{"formula": "Eu3Ga8", "sg": "Immm, orthorhombic", "xc": "r2SCAN", "ρ [g/cm³]": 6.98, "energy relative to competing phases [meV/atom]": -8, "cohesive energy [eV per atom]": 3.24, "DOS(EF) [per eV per atom]": 0.59}
{"formula": "BaTiS3", "sg": "P21, monoclinic", "xc": "HSE06", "calculated Eg [eV]": 0.7, "observed": "BaTiS3 (hexagonal room-temperature phase, P63cm): band gap = 0.3 eV (300 K, scanning tunnelling spectroscopy)"}
{"formula": "ZrNiB2", "sg": "Pnma, orthorhombic", "xc": "r2SCAN", "magnetization M [Bohr magnetons per atom]": 0.0}
{"formula": "ScInSn2", "sg": "P4/mmm", "xc": "r2SCAN", "ρ [g/cm³]": 6.93, "energy relative to competing phases [meV/atom]": 83, "cohesive energy [eV per atom]": 3.52, "DOS(EF) [per eV per atom]": 0.44}
{"formula": "Eu2NBr", "sg": "P63/mmc, hexagonal", "xc": "r2SCAN", "ρ [g/cm³]": 7.41, "energy relative to competing phases [meV/atom]": 15, "cohesive energy [eV per atom]": 4.22, "DOS(EF) [per eV per atom]": 0.53}
{"formula": "TiH2(BH4)", "sg": "Pban", "xc": "PBE", "ΔHf [eV per atom]": -0.1}
{"formula": "TlTaS3", "sg": "P63mc", "xc": "HSE06", "calculated minimum vertical gap between the valence and conduction bands [eV]": 0.54, "observed": "TlTaS3 (Pnma): optical gap = 0.78 eV (at an unstated temperature)"}
{"formula": "MnFeF5", "sg": "C2/c, monoclinic", "xc": "r2SCAN+U", "spin polarisation of the current along its most favourable direction [%]": 0.0, "largest altermagnetic band splitting [eV]": 0.00, "mean altermagnetic spin-splitting energy ⟨ΔE⟩ [eV]": 0.000, "stabilization energy of the best altermagnetic state over the best non-altermagnetic state [meV per magnetic atom]": -1.4}
{"formula": "Na5FeS4", "sg": "P21/m, monoclinic", "xc": "r2SCAN+rVV10", "calculated Eg [eV]": 1.6}
{"formula": "NiO", "sg": "Fm-3m", "case": "transition: Néel", "xc": "r2SCAN+U fit to orders, Monte Carlo", "Néel temperature TN from a fit to the energies of magnetic orderings [K]": 329, "observed": "Néel temperature = 523 K (bulk)"}
{"formula": "Ta2Ir", "sg": "I4/mcm, tetragonal", "xc": "PBE", "calculated Eg [eV]": 0.0}
{"formula": "B3AsS6", "sg": "R3, rhombohedral", "xc": "HSE06", "calculated Eg [eV]": 3.1}
{"formula": "LiTbMgHg4", "sg": "I-4m2, tetragonal", "xc": "r2SCAN", "energy relative to competing phases [meV/atom]": 34, "DOS(EF) [per eV per atom]": 0.29}
{"formula": "Lu2Ni2Sn", "sg": "Immm, orthorhombic", "xc": "r2SCAN", "ρ [g/cm³]": 10.43, "energy relative to competing phases [meV/atom]": 15, "cohesive energy [eV per atom]": 4.83, "DOS(EF) [per eV per atom]": 0.63}
{"formula": "NaTiH4", "sg": "P4/mmm, tetragonal", "xc": "r2SCAN", "ΔHf [eV per atom]": -0.3}
{"formula": "NbI2Cl", "sg": "P-1, triclinic", "xc": "r2SCAN+D4", "atomic volume [A^3/atom]": 31}
{"formula": "BiAu2InO4", "sg": "C2/c, monoclinic", "xc": "r2SCAN+rVV10", "ΔHf [eV per atom]": -1.0}
{"formula": "TlInThF6", "sg": "P-6, hexagonal", "xc": "HSE06", "ΔHf [eV per atom]": -3.2}
{"formula": "CePd3Si2", "sg": "Imma, orthorhombic", "xc": "r2SCAN", "ΔHf [eV per atom]": -0.8}
{"formula": "SrCaF4", "sg": "P-6", "xc": "r2SCAN", "ΔHf [eV per atom]": -4.2}
{"formula": "K2Mo4O11", "sg": "R-3c, rhombohedral", "xc": "r2SCAN", "maximum local magnetic moment [μB]": 0.57, "spontaneous magnetization [T]": 0.00, "magnitude of the spin polarization at the Fermi level [%]": 0.0, "E(lowest non-FM order) − E(FM) [meV per magnetic atom]": -5}
{"formula": "Ba3VTe4Br", "sg": "I4/mcm, tetragonal", "xc": "PBE", "maximum local magnetic moment [μB]": 1.77, "spontaneous magnetization [T]": 0.07, "magnitude of the spin polarization at the Fermi level [%]": 100, "E(lowest non-FM order) − E(FM) [meV per magnetic atom]": 1}
{"formula": "MnVO4", "sg": "Imma, orthorhombic", "xc": "r2SCAN+U", "maximum local magnetic moment [μB]": 3.28, "spontaneous magnetization [T]": 0.00, "E(lowest non-FM order) − E(FM) [meV per magnetic atom]": -36}
{"formula": "Ca2Co2NiGe5", "sg": "Ibam", "xc": "r2SCAN", "ρ [g/cm³]": 6.29, "energy relative to competing phases [meV/atom]": 38, "cohesive energy [eV per atom]": 4.16, "DOS(EF) [per eV per atom]": 0.40}